Calculated properties

Crystal  Symmetry  System  Method  Remark  Maximum zone-center phonon frequency (no LO-TO splitting) [cm^-1]  measured
cubic potassium bismuthide  -  +1% strain applied along the [110] axis  SevenNet-l3i5+D3(BJ) (machine-learned potential)  without LO-TO splitting  115  -
WRuIrCo  Pmmm  -  MACE-MPA-0 (machine-learned potential)  without LO-TO splitting  203  -
PbFe2SnO6  R3  -  PET-OMat-S (machine-learned potential)  without LO-TO splitting  623  -
alpha-manganese sulfide  -  -  revPBE  not the ground state; without LO-TO splitting  186  highest zone-centre phonon = 185 cm⁻¹ (rock salt, infrared reflectance)
WMo  Cmmm  -0.8% uniaxial strain along [001]  AM05  without LO-TO splitting  259  -
rutile iron(II) fluoride  -  [110], [001] shear strain component = +2.25%  GGA-PBE  without LO-TO splitting  460  unstrained FeF2 (P42/mnm): highest zone-centre phonon = 494 cm⁻¹ (Raman)
CdHgSeTe  Pmm2  -  PBE+D3(BJ)  without LO-TO splitting  173  -
MgGa2GeN4  I-4  (001) plane strained biaxially by +0.75%  GGA-PBEsol  without LO-TO splitting  688  -
LiRhCuBi  F-43m  -  PET-OMAD-S (machine-learned potential)  without LO-TO splitting  335  -
YTaO4  P-4m2  -  r²SCAN  without LO-TO splitting  677  YTaO4 (M fergusonite (monoclinic)): highest zone-centre phonon = 825 cm⁻¹ (Raman-active modes only, Raman spectroscopy)
CdHgZn2Se4  P3m1  -  PET-OMAD-S (machine-learned potential)  without LO-TO splitting  223  -
Cd2Mg3S4Te  R3m  -  PET-OMat-S (machine-learned potential)  without LO-TO splitting  355  -
Ca2NiWO6  Fm-3m  -  MACE-MPA-0 (machine-learned potential)  without LO-TO splitting  902  -
TiCo2Al2  I4/mmm  -  PET-OMat-S (machine-learned potential)  without LO-TO splitting  319  -
L10 NiFe  -  (001) plane strained biaxially by -0.5%  GGA-PBE  without LO-TO splitting  286  -
Al2NP  P-6m2  -  LDA  without LO-TO splitting  724  -
ordered MoSi0.5Ge1.5  Amm2  -  PET-OMat-S (machine-learned potential)  without LO-TO splitting  313  -
SnZrO3  R3m  -0.5% biaxial strain in the (0001) plane  r²SCAN  without LO-TO splitting  597  -
ordered InP0.75As0.25  P-4m2  -  GGA-PBE  without LO-TO splitting  310  -
rock-salt lithium chloride  -  (001) plane strained biaxially by -1%  PBE+D3(BJ)  without LO-TO splitting  250  LiCl (Fm-3m): highest zone-centre phonon = 201 cm⁻¹ (film, far-infrared transmission)
Mn2OS  P21/m  -  GGA-PBEsol  without LO-TO splitting  408  -
ordered Sn0.5Ge0.4Si0.1  R3m  -  SevenNet-l3i5 (machine-learned potential)  without LO-TO splitting  300  -
WSi3C4  P3m1  -  r²SCAN  without LO-TO splitting  843  -
BaAl2HfO6  Imm2  -  MACE-MPA-0 (machine-learned potential)  without LO-TO splitting  746  -
In2Al3As5  C2  -  SevenNet-l3i5+D3(BJ) (machine-learned potential)  without LO-TO splitting  346  -
GaAl4As4Sb  R3m  -  MACE-MPA-0 (machine-learned potential)  without LO-TO splitting  339  -
lead metastannate  Cmcm  keeping the PbGeO3 lattice  PBE+D3(BJ)  without LO-TO splitting  742  -
BaCaLuAsO6  F-43m  -  GGA-PBE  without LO-TO splitting  756  -
L10 VIr  P4/mmm  (001) biaxial strain, ε_∥ = +1.5%, ε_⊥ = 0  GGA-PBE  without LO-TO splitting  207  -
strontium hafnate  P4/mbm  -  GGA-PBEsol  without LO-TO splitting  796  -
Mo2Nb3N5  R-3m  -  PET-MAD-S 1.6 (machine-learned potential)  without LO-TO splitting  539  -
Ca2NiH4  Cmmm  -  PET-OMat-S (machine-learned potential)  without LO-TO splitting  1466  -